With HSE06, we obtain for GaZn$_2$AgSe$_4$ [I$\bar{4}$2m, tetragonal] (-2.4% [110] uniaxial strain) an a-axis length of 5.783 angstrom, a unit-cell parameter c of 11.43 angstrom, a density of 5.425 g/cm^3, an average nearest-neighbor distance ⟨d$_{NN}$⟩ of 2.455 angstrom, a minimum first-shell coordination distance d$_{min}$ of Zn of 2.467 angstrom and a distance from zinc to the furthest atom in its first coordination sphere of 2.481 angstrom. Measurements on unstrained GaZn2AgSe4 (I-42m) find a = 5.724, c = 11.337 Å (polycrystal, powder X-ray diffraction).
Calculations on PbMnY [P6$_3$/mmc, hexagonal] with HISS yield a cell volume per atom of 24.8 Å³ per atom.